Relaxed structures from a DFT study of Cd on Ba's site in BaTiO3 (R3m)

They can include metastable forms and reference structures, such as a clean host or a free molecule. Learned potentials proposed many of the starting structures, and made any amorphous part.

A periodic cell (Ba11CdO36Ti12), relaxed in r2SCAN with forces of up to 0.21 eV/Å left:
60
Lattice="-5.6797 6.5584 -4.6628 2.8399 8.198 4.6628 5.6797 6.5584 -4.6628" pbc="T T T"
O 1.475 12.292 -6.953
O -2.802 9.825 -6.937
O 2.882 9.799 -6.917
Ba -0.034 9.856 -6.95
O -1.35 12.328 -6.943
O 0.056 14.78 -6.939
O 1.493 17.244 -6.909
Ti -2.98 8.203 -5.773
Ti 2.745 8.243 -5.832
Ti -0.091 13.061 -5.792
O 2.951 6.512 -4.605
O -2.794 6.556 -4.601
Ba -0.02 6.565 -4.622
O 4.366 8.926 -4.607
O -4.19 9.022 -4.614
O -1.355 9.041 -4.588
O 1.497 8.993 -4.633
Ba -2.861 11.468 -4.618
O 0.042 11.52 -4.646
Ba 2.824 11.469 -4.612
O -1.374 13.928 -4.616
O 1.487 13.956 -4.592
O 2.877 16.386 -4.584
O 1.514 18.89 -4.621
Ti 2.744 4.917 -3.46
Ti -2.991 5.012 -3.5
Ti 2.739 14.808 -3.486
Ti 5.593 9.707 -3.429
Ti -0.092 9.789 -3.414
Ba -0.029 3.275 -2.289
O 1.488 5.732 -2.328
O -1.366 5.76 -2.277
Ba -2.86 8.194 -2.279
O 0.044 8.241 -2.309
Ba 2.83 8.181 -2.301
O 4.327 10.608 -2.335
O -1.36 10.665 -2.301
O 1.479 10.668 -2.269
Ba -0.035 13.136 -2.286
O 2.882 13.079 -2.264
Ba 5.64 13.093 -2.309
O 1.48 15.546 -2.303
O 4.321 15.569 -2.255
O -2.804 13.134 -2.201
O -1.384 15.583 -2.223
Ti 2.737 11.532 -1.16
Ti -0.105 6.492 -1.092
Ti -2.92 11.526 -1.146
Cd 8.099 14.649 -0.256
O 0.035 4.94 -0.001
O -1.353 7.362 0.021
Ba -0.024 9.846 0.043
Ba 5.648 9.85 0.045
O 1.483 12.27 0.018
O 1.483 7.384 0.075
O 2.871 9.799 0.084
O -1.364 12.317 0.08
O 4.326 12.297 0.062
Ti 2.769 8.231 1.142
O 1.499 8.965 2.408

A periodic cell (Ba11CdO36Ti12, charge +2), relaxed in r2SCAN with forces of up to 0.26 eV/Å left:
60
Lattice="-5.6797 6.5584 -4.6628 2.8399 8.198 4.6628 5.6797 6.5584 -4.6628" pbc="T T T"
O 1.415 12.271 -6.956
O 2.884 9.787 -6.898
O -1.403 12.289 -6.913
O 0.019 14.708 -6.909
Ti 0.007 13.067 -6.007
Ba 2.855 11.444 -4.698
Ba -2.832 11.456 -4.689
Ba 0.007 16.384 -4.686
O -2.872 6.493 -4.612
O 2.881 6.531 -4.58
O -4.282 8.969 -4.602
O -1.404 8.998 -4.606
O 1.409 9.015 -4.585
O 4.339 8.962 -4.581
O 0.019 11.421 -4.599
O 1.479 13.933 -4.592
O 4.27 13.929 -4.599
O 2.852 16.349 -4.611
O 1.523 18.897 -4.635
O -1.463 13.936 -4.493
Ti 0.022 9.832 -3.618
Ti 5.679 9.862 -3.562
Ti 2.718 5.046 -3.503
Ti 2.813 14.648 -3.539
Ba -2.85 8.138 -2.384
Ba 2.87 8.204 -2.358
Ba 0.001 3.328 -2.334
O 1.45 5.751 -2.285
O -4.183 10.697 -2.266
O -1.441 10.736 -2.3
O 1.462 10.687 -2.271
O 4.26 10.673 -2.283
Ba -0.003 13.122 -2.336
O 2.841 13.122 -2.293
Ba 5.652 13.113 -2.316
O 1.384 15.562 -2.288
O 4.307 15.582 -2.264
O 0.027 17.966 -2.298
Ba 2.862 18.028 -2.335
O -1.352 5.767 -2.243
O 0.025 8.174 -2.222
O -1.491 15.504 -2.193
Ti 2.812 11.497 -1.256
Ti 0.01 16.394 -1.253
Ti 5.693 16.377 -1.27
Ti -0.069 6.601 -1.21
Ti -2.764 11.228 -1.119
Cd 0.021 0.457 -0.188
Ba 0.033 9.808 0.003
O 2.869 9.858 0.02
O 1.454 12.309 0.046
Ba 2.815 14.767 -0.009
O 0.03 4.866 0.076
O -1.295 12.152 0.081
O 4.323 12.325 0.071
O 1.493 7.358 0.175
Ti 2.856 8.352 1.019
Ti -0.058 13.099 1.031
O 1.463 9.021 2.414
O 2.271 6.599 3.69

A periodic cell (Ba11CdO36Ti12, charge +4), relaxed in r2SCAN with forces of up to 0.41 eV/Å left:
60
Lattice="-5.6797 6.5584 -4.6628 2.8399 8.198 4.6628 5.6797 6.5584 -4.6628" pbc="T T T"
O 1.404 12.26 -6.969
O 2.883 9.781 -6.922
O -1.42 12.274 -6.919
O 0.01 14.678 -6.941
Ti 0.005 13.06 -6.004
O 2.287 19.701 -5.538
Ba -0.019 6.58 -4.678
Ba -2.837 11.46 -4.676
Ba 2.838 11.459 -4.703
Ba 0.015 16.374 -4.685
O -2.881 6.49 -4.605
O 2.879 6.541 -4.577
O -4.283 8.971 -4.61
O -1.418 8.992 -4.631
O 1.416 9.02 -4.588
O 4.332 8.966 -4.597
O 0.007 11.415 -4.601
O 1.469 13.932 -4.606
O 4.274 13.921 -4.605
O 2.865 16.349 -4.61
O 1.498 18.909 -4.63
O -1.471 13.937 -4.504
Ti 0.032 9.83 -3.617
Ti 5.667 9.89 -3.555
Ti 2.718 5.064 -3.474
Ti 2.801 14.633 -3.541
Ba -2.861 8.146 -2.374
Ba 0.004 3.32 -2.332
O 1.438 5.746 -2.286
O -1.372 5.762 -2.264
Ba 2.863 8.209 -2.342
O -4.193 10.712 -2.261
O -1.44 10.712 -2.306
O 1.466 10.687 -2.273
O 4.265 10.667 -2.295
Ba -0.008 13.121 -2.344
O 2.85 13.12 -2.299
Ba 5.668 13.121 -2.326
O 1.383 15.556 -2.299
O 4.325 15.583 -2.262
O 0.021 17.964 -2.312
Ba 2.865 18.02 -2.328
O 0.012 8.168 -2.236
O -1.497 15.483 -2.183
Ti 2.813 11.498 -1.252
Ti -0.084 6.607 -1.215
Ti 0.038 16.416 -1.25
Ti 5.699 16.36 -1.248
Ti -2.741 11.195 -1.126
Cd 0.077 0.48 -0.145
Ba 0.045 9.805 0.004
O 2.879 9.872 0.035
O 1.456 12.315 0.036
O 0.022 4.865 0.07
O -1.306 12.178 0.053
O 4.332 12.333 0.054
O 1.492 7.375 0.162
Ti 2.859 8.369 1.029
Ti -0.042 13.126 1.058
O 1.474 8.99 2.431

A periodic cell (Ba11CdO36Ti12, charge +3, atomic moments summing to 0.9 μB), relaxed in r2SCAN with forces of up to 0.38 eV/Å left:
60
Lattice="-5.6797 6.5584 -4.6628 2.8399 8.198 4.6628 5.6797 6.5584 -4.6628" pbc="T T T"
O 1.408 12.26 -6.977
O 2.87 9.776 -6.935
O -1.407 12.275 -6.933
O 0.013 14.692 -6.931
Ti 0 13.067 -6.015
O 2.318 19.687 -5.484
Ba 2.842 11.435 -4.698
Ba 0.002 16.369 -4.691
O -2.878 6.489 -4.599
O 2.894 6.537 -4.572
O -4.278 8.992 -4.601
O -1.402 8.992 -4.616
O 1.412 9.009 -4.596
O 4.329 8.985 -4.59
O 0.013 11.416 -4.605
O 1.478 13.929 -4.604
O 4.264 13.927 -4.606
O 2.864 16.349 -4.615
O 1.505 18.905 -4.631
O -1.464 13.933 -4.502
Ti 0.027 9.824 -3.629
Ti 5.659 9.884 -3.573
Ti 2.71 5.074 -3.47
Ti 2.8 14.633 -3.533
Ba -2.865 8.135 -2.393
Ba 2.866 8.215 -2.352
Ba -0.003 3.318 -2.334
O -1.371 5.763 -2.257
O 1.435 5.755 -2.286
O -4.176 10.728 -2.261
O -1.427 10.702 -2.308
O 1.467 10.681 -2.262
O 4.268 10.672 -2.284
Ba 0.013 13.117 -2.348
O 2.85 13.122 -2.3
Ba 5.649 13.123 -2.334
O 1.384 15.561 -2.293
O 4.314 15.575 -2.263
O 0.021 17.964 -2.306
Ba 2.862 18.011 -2.323
O 0.017 8.171 -2.228
O -1.492 15.482 -2.17
Ti 2.812 11.491 -1.262
Ti 0.012 16.41 -1.257
Ti 5.695 16.368 -1.268
Ti -0.083 6.609 -1.211
Ti -2.74 11.167 -1.149
Cd 0.04 0.52 -0.133
Ba 2.837 4.903 -0.032
Ba 0.05 9.798 0.016
O 2.873 9.868 0.036
O -1.328 12.21 0.025
O 1.445 12.309 0.042
Ba 2.827 14.768 -0.019
O 0.021 4.879 0.071
O 4.342 12.328 0.061
O 1.489 7.369 0.172
Ti 2.86 8.354 1.027
Ti -0.031 13.14 1.061
O 1.479 8.981 2.445

A periodic cell (Ba11CdO36Ti12, charge +4), relaxed in r2SCAN with forces of up to 0.28 eV/Å left:
60
Lattice="-5.6797 6.5584 -4.6628 2.8399 8.198 4.6628 5.6797 6.5584 -4.6628" pbc="T T T"
O -1.071 11.806 -8.382
Ba 0.085 9.816 -6.959
O 2.844 9.86 -6.983
O -1.394 12.278 -7.039
O 1.401 12.317 -6.958
O 0.031 14.716 -6.934
O 1.412 17.216 -6.921
Ti -2.724 8.164 -5.798
Ti 0.202 13.175 -5.811
Ti 2.995 8.086 -5.712
Cd -5.299 6.712 -4.759
O -2.943 6.58 -4.671
Ba -0.035 6.551 -4.655
O -1.434 8.99 -4.65
Ba 2.913 11.46 -4.65
O 2.675 6.592 -4.629
O 4.267 8.934 -4.617
O -4.303 8.978 -4.6
O 1.406 9.028 -4.612
O 0.023 11.428 -4.614
Ba -2.809 11.461 -4.64
O -1.454 13.893 -4.602
O 1.422 13.914 -4.642
O 4.255 13.928 -4.624
Ba -0.006 16.372 -4.619
O 2.79 16.417 -4.623
Ti 0.129 9.848 -3.56
Ti 5.781 9.835 -3.487
Ti 2.948 14.811 -3.486
Ti -2.738 4.847 -3.432
Ti 2.589 4.915 -3.4
O 4.204 15.541 -2.361
Ba -0.007 3.228 -2.271
O -1.448 5.713 -2.329
O 1.392 5.717 -2.267
O 0.026 8.142 -2.261
Ba -2.785 8.174 -2.328
Ba 2.902 8.196 -2.292
O -1.385 10.633 -2.314
O 1.444 10.631 -2.29
Ba 0.05 13.13 -2.303
O 2.842 13.069 -2.283
Ba 5.707 13.114 -2.29
O 1.376 15.58 -2.284
O 4.231 10.64 -2.248
O -2.893 13.062 -2.167
Ti 2.867 11.474 -1.252
Ti -2.598 11.402 -1.247
Ti 0.025 6.657 -1.104
O 1.385 7.319 0.045
O -1.458 12.248 0.003
O 1.408 12.305 0.049
O 4.337 12.281 0.029
O 0.009 4.849 0.087
Ba 0.077 9.831 0.052
O 2.835 9.77 0.105
Ti 2.928 8.198 1.182
O 5.7 11.513 2.298
O 1.388 8.978 2.429
O 4.186 8.961 2.409

A periodic cell (Ba11CdO36Ti12, charge +2), relaxed in r2SCAN with forces of up to 0.23 eV/Å left:
60
Lattice="-5.6797 6.5584 -4.6628 2.8399 8.198 4.6628 5.6797 6.5584 -4.6628" pbc="T T T"
O -2.769 9.815 -6.97
Ba 0.01 9.832 -6.954
O 2.827 9.806 -6.934
O 1.383 12.286 -6.918
O -0.009 14.713 -6.923
O -1.457 12.256 -6.763
O 1.473 17.269 -6.791
Ti -0.033 13.089 -5.971
O -2.916 6.544 -4.601
O 1.433 8.925 -4.579
O -4.279 8.998 -4.592
O -1.395 8.974 -4.581
O 4.282 9.006 -4.596
Ba -2.86 11.451 -4.587
Ba 2.833 11.466 -4.649
O 4.257 13.946 -4.596
O 1.48 13.961 -4.564
Ba -0.027 16.342 -4.647
O 2.913 6.504 -4.543
O 0.04 11.368 -4.55
O -1.419 13.951 -4.549
O 2.83 16.441 -4.535
Ti 0.041 9.768 -3.595
Ti 5.637 9.752 -3.605
Ti 2.818 14.76 -3.549
Ti 2.658 4.855 -3.266
Ba 0.044 13.083 -2.36
Ba -2.882 8.161 -2.327
Ba 2.856 8.168 -2.299
O -1.388 10.605 -2.261
Ba 5.677 13.076 -2.334
O -1.419 5.747 -2.242
O 1.395 5.705 -2.234
O 0.012 8.124 -2.229
O 1.463 10.627 -2.236
O 4.235 10.635 -2.236
O -2.783 13.089 -2.187
O 2.855 13.072 -2.235
O -1.4 15.576 -2.187
O 1.405 15.563 -2.234
O 4.305 15.571 -2.243
Ti -2.686 11.382 -1.294
Ti 2.853 11.422 -1.259
Ti 5.697 16.402 -1.282
Ti -0.117 6.574 -1.176
Ti 0.021 16.313 -1.168
Cd -2.555 14.741 -0.35
Ba 0.037 9.806 0.012
O 6.842 13.69 0
Ba 2.819 14.693 0.011
O -0.004 4.857 0.1
O 1.456 7.366 0.106
O 2.842 9.802 0.109
O 1.329 12.323 0.098
O 4.361 12.29 0.122
O -1.517 12.353 0.099
Ti 2.841 8.153 1.092
Ti -0.061 13.085 1.093
Ba 2.801 11.434 2.342
O 1.435 9.005 2.469

A periodic cell (Ba11CdO36Ti12, charge +2), relaxed in r2SCAN with forces of up to 0.24 eV/Å left:
60
Lattice="-5.6797 6.5584 -4.6628 2.8399 8.198 4.6628 5.6797 6.5584 -4.6628" pbc="T T T"
Ba -0.037 9.855 -6.98
O -1.396 12.311 -6.958
O 0.016 14.69 -6.985
O 2.907 9.754 -6.909
O -2.818 9.851 -6.902
O 1.386 12.293 -6.942
O 1.458 17.233 -6.93
Ti -0.035 13.074 -5.962
Ti 2.637 8.308 -5.693
O 4.31 8.902 -4.656
Ba 2.828 11.505 -4.673
O -2.972 6.544 -4.594
Ba -0.061 6.564 -4.645
O 2.811 6.567 -4.582
O 1.404 9.05 -4.602
O -0.011 11.473 -4.589
O 1.457 13.98 -4.579
O 4.23 13.975 -4.581
O 2.832 16.439 -4.615
O -1.404 9.062 -4.547
Cd -5.406 6.803 -4.425
Ti 5.657 9.812 -3.605
Ti -0.162 9.939 -3.491
Ti 2.814 14.664 -3.52
O -1.313 15.654 -2.377
Ba 0.005 3.335 -2.335
O -1.404 5.787 -2.252
Ba -2.849 8.194 -2.324
Ba 2.821 8.2 -2.335
O 4.195 10.641 -2.259
O -1.442 10.75 -2.282
O 2.834 13.134 -2.279
Ba 5.639 13.081 -2.326
Ba -0.01 13.155 -2.307
O 1.387 5.782 -2.239
O -0.004 8.216 -2.235
O 1.435 10.702 -2.248
O 1.447 15.619 -2.241
O 4.392 15.581 -2.249
Ti -0.039 6.599 -1.268
Ti -0.024 16.42 -1.303
Ti 2.806 11.463 -1.239
Ti -2.932 11.383 -1.059
O 1.366 2.429 0.048
Ba 2.785 4.924 -0.015
O 4.26 7.388 0.01
Ba -0.041 9.859 0.021
Ba 5.671 9.851 -0.028
O 7.089 12.302 0.033
O -0.027 4.857 0.09
O 1.448 7.459 0.146
O 2.778 9.869 0.122
O -1.433 12.311 0.086
O 4.287 12.335 0.076
O 1.371 12.354 0.058
Ti 2.94 8.214 0.992
Ti 5.681 13.17 1.043
Ti -0.062 13.109 1.061
O 2.85 6.668 2.423
O 2.174 7.912 2.907

A periodic cell (Ba11CdO36Ti12), relaxed in r2SCAN with forces of up to 0.17 eV/Å left:
60
Lattice="-5.6797 6.5584 -4.6628 2.8399 8.198 4.6628 5.6797 6.5584 -4.6628" pbc="T T T"
O -1.345 12.325 -7.044
O 1.466 12.26 -7.004
O 0.046 14.698 -6.99
Ti -0.09 13.163 -5.88
Ti 2.711 8.232 -5.849
O -4.207 8.976 -4.681
O 1.468 8.982 -4.66
Ba 2.805 11.472 -4.666
O -1.358 13.903 -4.704
O 1.463 13.937 -4.655
O 2.847 16.45 -4.683
O 1.511 18.931 -4.702
O 2.864 6.516 -4.621
Cd 5.176 6.624 -4.554
O 4.344 8.89 -4.608
O -1.377 9.007 -4.626
O 0.019 11.425 -4.645
Ti 2.71 4.909 -3.487
Ti -0.118 9.879 -3.534
Ti 5.583 9.855 -3.507
Ti 2.725 14.697 -3.446
O 4.302 10.598 -2.354
O -2.789 13.114 -2.363
O 2.859 13.138 -2.36
O 1.467 15.543 -2.357
Ba -0.063 3.255 -2.311
O -1.377 5.734 -2.299
O 1.468 5.689 -2.326
O 0.031 8.141 -2.291
Ba -2.876 8.202 -2.333
Ba 2.785 8.194 -2.298
O -1.37 10.63 -2.346
O -4.226 10.666 -2.304
O 1.459 10.662 -2.307
Ba -0.046 13.108 -2.319
Ba 5.628 13.1 -2.308
O -1.374 15.576 -2.323
O 4.301 15.574 -2.31
O 0.029 18.012 -2.325
Ba 2.788 18.046 -2.34
O 5.71 17.966 -2.283
Ti -0.128 6.598 -1.196
Ti -0.153 16.385 -1.161
Ti 2.712 11.412 -1.105
Ti -2.939 11.454 -1.122
O 0.007 4.835 0.035
Ba 2.805 4.914 -0.008
O -1.375 7.35 -0.012
Ba -0.048 9.821 0.015
Ba 5.636 9.826 0.017
O 2.84 9.87 0.003
O -1.374 12.302 0.019
O 1.46 12.279 -0.018
O 4.303 12.293 0.027
O 0.032 14.733 0.014
Ba 2.807 14.753 0.001
O 1.462 7.383 0.066
Ti -0.162 13.192 1.107
Ti 2.74 8.121 1.267
O 1.505 8.934 2.427

A periodic cell (Ba11CdO36Ti12), relaxed in r2SCAN with forces of up to 0.17 eV/Å left:
60
Lattice="-5.6797 6.5584 -4.6628 2.8399 8.198 4.6628 5.6797 6.5584 -4.6628" pbc="T T T"
O -2.856 9.784 -6.903
O 2.828 9.783 -6.903
O -1.413 12.29 -6.898
O 1.4 12.294 -6.906
O -0.008 14.736 -6.904
O 1.438 17.221 -6.894
Ti -0.004 13.094 -5.981
Ba 2.839 11.463 -4.672
O -2.852 6.539 -4.569
O 2.906 6.522 -4.582
O -4.276 9.017 -4.57
O -1.404 9.014 -4.571
O 1.404 9.005 -4.574
O 4.301 8.974 -4.594
O -0.001 11.427 -4.571
O 1.436 13.95 -4.585
O 4.223 13.951 -4.573
O 2.83 16.392 -4.575
O 1.417 18.891 -4.581
Ti -0.002 9.817 -3.581
Ti 5.677 9.753 -3.603
Ti 2.819 14.718 -3.585
O 1.395 5.752 -2.257
Ba -2.851 8.174 -2.332
Ba 2.839 8.171 -2.349
Ba -0.028 13.107 -2.339
O 2.822 13.091 -2.256
Ba 5.664 13.084 -2.349
Ba 2.824 18.036 -2.336
O -1.403 5.747 -2.242
O -0.009 8.165 -2.238
O -1.46 10.678 -2.247
O 1.431 10.657 -2.242
O 4.204 10.657 -2.244
O -2.865 13.136 -2.187
O 1.361 15.575 -2.249
O 4.274 15.573 -2.236
O -1.477 15.547 -2.145
Ti -0.007 6.523 -1.259
Ti 2.823 11.459 -1.251
Ti -2.854 11.435 -1.225
Ti -0.026 16.369 -1.227
Ti 5.653 16.384 -1.244
Ba 2.828 4.911 0.001
Ba -0.015 9.83 -0.001
Ba 5.662 9.832 0.01
Ba 2.832 14.733 -0.004
O -0.008 4.864 0.084
O 1.432 7.384 0.09
O 4.224 7.396 0.094
O 2.829 9.81 0.099
O -1.433 12.337 0.079
O 1.365 12.313 0.082
O 4.296 12.317 0.077
Ti 2.824 8.172 1.063
Ti -0.059 13.134 1.056
Ti 5.704 13.117 1.07
Ba 2.83 11.475 2.315
O 1.41 8.998 2.456
Cd 2.693 8.119 4.242

A periodic cell (Ba25CdO78Ti26), relaxed in r2SCAN:
130
Lattice="-2.8399 11.4772 -4.6628 -8.5196 -1.6396 -9.3255 -5.6797 6.5584 9.3255" pbc="T T T"
O -10.02 9.03 -11.476
Ti -11.434 9.847 -10.56
Ba -8.607 8.198 -9.237
O -8.609 3.222 -9.141
O -10.047 5.743 -9.137
O -11.44 8.161 -9.145
O -12.894 10.683 -9.149
O -9.992 10.678 -9.149
O -7.202 10.674 -9.146
Ti -8.59 1.581 -8.183
Ti -11.445 6.562 -8.166
Ti -8.619 11.481 -8.163
Ba -8.611 4.903 -6.913
Ba -11.443 9.845 -6.921
Ba -5.785 9.835 -6.914
O -8.591 -0.009 -6.808
O -10.063 2.464 -6.809
O -7.149 2.476 -6.805
O -11.452 4.891 -6.802
O -5.761 4.902 -6.81
O -10.004 7.393 -6.807
O -7.213 7.388 -6.81
O -8.608 9.812 -6.809
O -12.844 12.317 -6.813
O -10.05 12.316 -6.812
Ti -11.438 3.271 -5.832
Ti -5.768 3.281 -5.826
Ti -8.616 8.195 -5.827
Ti -11.467 13.129 -5.823
Cd -3.212 11.383 -4.925
Ba -8.604 1.645 -4.574
Ba -11.45 6.562 -4.574
Ba -5.772 6.564 -4.57
Ba -14.288 11.494 -4.575
Ba -8.611 11.479 -4.575
O -5.759 1.621 -4.474
O -10.002 4.117 -4.481
O -7.211 4.123 -4.478
O -4.32 4.127 -4.471
O -8.608 6.542 -4.476
O -12.844 9.04 -4.483
O -10.049 9.036 -4.476
O -7.138 9.05 -4.48
O -4.333 9.083 -4.48
O -11.446 11.455 -4.48
O -5.692 11.462 -4.493
O -15.699 13.986 -4.484
O -12.897 13.958 -4.486
O -9.994 13.956 -4.476
Ti -8.623 4.923 -3.491
Ti -2.927 4.93 -3.492
Ti -11.456 9.841 -3.5
Ti -5.754 9.851 -3.484
Ti -14.34 14.805 -3.515
Ba -11.462 13.127 -2.25
Ba -5.756 13.115 -2.252
Ba -11.466 3.289 -2.233
Ba -5.775 3.287 -2.24
O -10.075 5.747 -2.154
Ba -14.293 8.193 -2.239
Ba -8.615 8.201 -2.242
O -5.753 8.186 -2.157
Ba -2.925 8.216 -2.249
O -12.889 10.67 -2.151
O -7.192 10.686 -2.163
O -4.31 10.681 -2.159
O -4.316 0.835 -2.139
O -8.606 3.261 -2.149
O -2.921 3.252 -2.143
O -12.906 5.73 -2.066
O -7.163 5.767 -2.142
O -4.37 5.757 -2.143
O -1.49 5.752 -2.148
O -11.465 8.156 -2.15
O -9.996 10.675 -2.146
O -14.295 13.08 -2.143
O -8.606 13.094 -2.148
O -12.836 15.602 -2.144
Ti -5.766 6.566 -1.16
Ti -14.292 11.478 -1.167
Ti -8.607 11.486 -1.165
Ti -2.956 1.656 -1.144
Ti -11.491 6.544 -1.142
Ba -8.612 4.925 0.086
Ba -2.92 4.92 0.094
Ba -11.449 9.837 0.082
Ba -5.761 9.848 0.084
Ba -8.61 14.76 0.091
O -1.446 2.415 0.172
O -4.348 2.464 0.182
O -11.431 4.912 0.182
O -5.761 4.893 0.184
O -12.859 7.391 0.184
O -9.99 7.402 0.19
O -7.2 7.401 0.185
O -4.323 7.391 0.184
O -8.598 9.819 0.182
O -12.842 12.306 0.185
O -10.044 12.312 0.181
O -7.163 12.322 0.184
O -11.448 14.724 0.183
O -5.77 14.742 0.186
Ti -5.782 3.294 1.183
Ti -8.605 8.207 1.167
Ti -11.452 13.111 1.166
Ti -5.758 13.124 1.153
Ba -11.447 6.564 2.411
Ba -5.765 6.564 2.422
Ba -8.605 11.488 2.42
O -7.2 4.11 2.508
O -4.329 4.115 2.519
O -8.598 6.535 2.52
O -10.04 9.04 2.519
O -7.16 9.041 2.52
O -4.374 9.041 2.517
O -5.769 11.462 2.515
O -10.003 13.974 2.524
O -7.225 13.982 2.521
O -8.627 16.431 2.583
Ti -8.621 4.927 3.499
Ti -5.766 9.853 3.494
Ti -8.616 14.759 3.521
Ba -8.609 8.206 4.756
O -7.214 10.686 4.849
O -8.611 13.117 4.85
O -7.164 5.754 4.857
O -4.379 5.76 4.872
O -5.768 8.18 4.861
Ti -5.779 6.565 5.83
O -7.192 7.374 7.214

A periodic cell (Ba25CdO78Ti26, charge +2), relaxed in r2SCAN with forces of up to 0.10 eV/Å left:
130
Lattice="-2.8399 11.4772 -4.6628 -8.5196 -1.6396 -9.3255 -5.6797 6.5584 9.3255" pbc="T T T"
O -9.967 9.013 -11.571
O -9.92 4.134 -11.547
Ti -11.37 9.825 -10.647
Ba -8.535 8.217 -9.309
O -8.527 3.247 -9.208
O -9.97 5.759 -9.203
O -11.367 8.175 -9.231
O -12.819 10.691 -9.233
O -9.918 10.688 -9.236
O -7.133 10.687 -9.208
O -14.205 13.114 -9.219
Ti -8.531 1.676 -8.199
Ti -11.371 6.581 -8.238
Ti -8.557 11.487 -8.244
Ba -8.537 4.936 -6.974
Ba -11.36 9.859 -7.003
Ba -5.744 9.856 -6.964
O -8.529 -0.042 -6.933
O -9.972 2.479 -6.89
O -7.091 2.475 -6.893
O -11.387 4.902 -6.852
O -5.672 4.909 -6.874
O -12.814 7.425 -6.897
O -9.92 7.411 -6.879
O -7.121 7.4 -6.884
O -8.538 9.827 -6.879
O -12.762 12.328 -6.889
O -9.973 12.329 -6.89
Ti -11.366 3.29 -5.879
Ti -5.689 3.281 -5.903
Ti -8.536 8.216 -5.893
Ti -11.384 13.143 -5.898
Ba -8.525 1.643 -4.651
Ba -11.336 6.583 -4.652
Ba -8.566 11.516 -4.653
O -5.689 1.633 -4.556
O -9.918 4.123 -4.552
O -7.13 4.128 -4.557
Ba -5.713 6.557 -4.645
O -12.755 9.046 -4.562
O -4.188 9.097 -4.6
Ba -14.158 11.468 -4.633
O -11.364 11.457 -4.55
O -5.676 11.482 -4.554
O -12.787 13.974 -4.556
O -4.236 4.121 -4.543
O -8.526 6.548 -4.547
O -9.963 9.042 -4.542
O -7.064 9.063 -4.545
O -15.521 13.83 -4.529
O -9.913 13.974 -4.548
Ti -8.519 4.92 -3.574
Ti -11.369 9.854 -3.576
Ti -14.26 14.764 -3.59
Ti -2.841 4.807 -3.496
Ti -5.828 9.968 -3.445
Ba -11.342 3.304 -2.296
Ba -5.697 3.279 -2.305
Ba -14.193 8.249 -2.294
Ba -8.548 8.207 -2.308
O -5.641 8.195 -2.282
Ba -2.832 8.213 -2.293
Ba -11.388 13.15 -2.325
Ba -5.689 13.158 -2.311
O -4.22 0.866 -2.205
O -8.533 3.275 -2.227
O -2.837 3.297 -2.232
O -10.017 5.751 -2.218
O -7.086 5.779 -2.222
O -4.293 5.766 -2.222
O -11.406 8.134 -2.212
O -12.801 10.684 -2.214
O -9.917 10.681 -2.205
O -7.102 10.679 -2.249
O -4.26 10.676 -2.24
O -14.191 13.1 -2.192
O -8.532 13.093 -2.201
O -12.751 15.62 -2.207
O -12.89 5.665 -2.125
Ti -5.676 6.575 -1.255
Ti -2.841 1.61 -1.195
Ti -11.359 6.557 -1.196
Ti -14.209 11.503 -1.241
Ti -8.613 11.545 -1.172
Cd -14.174 5.379 -0.073
Ba -8.532 4.928 0.022
Ba -2.848 4.939 0.031
Ba -11.377 9.841 0.02
Ba -5.688 9.855 0.02
Ba -8.534 14.777 0.013
O -1.381 2.446 0.102
O -4.275 2.498 0.12
O -11.424 4.887 0.103
O -5.687 4.912 0.109
O -12.838 7.361 0.114
O -9.951 7.379 0.104
O -7.136 7.416 0.098
O -4.248 7.407 0.107
O -8.532 9.811 0.11
O -12.749 12.32 0.132
O -9.948 12.309 0.103
O -7.09 12.322 0.114
O -11.364 14.731 0.12
Ti -5.693 3.316 1.091
Ti -8.52 8.204 1.094
Ti -11.4 13.141 1.112
Ti -5.667 13.132 1.068
Ba -11.374 6.553 2.339
Ba -5.691 6.569 2.336
Ba -8.534 11.456 2.344
O -9.979 9.041 2.439
O -7.087 9.056 2.433
O -5.704 11.495 2.438
O -9.877 14.025 2.448
O -7.142 14.062 2.412
O -7.121 4.133 2.459
O -4.249 4.14 2.462
O -8.51 6.55 2.457
Ti -8.548 4.925 3.432
Ti -5.679 9.884 3.391
Ti -8.471 14.535 3.588
O -9.125 16.48 3.746
Ba -8.558 8.191 4.674
O -5.675 8.241 4.736
O -7.133 10.686 4.778
O -8.531 13.101 4.76
O -7.046 5.756 4.895
O -4.316 5.758 4.883
Ti -5.685 6.748 5.733
O -7.1 7.424 7.119
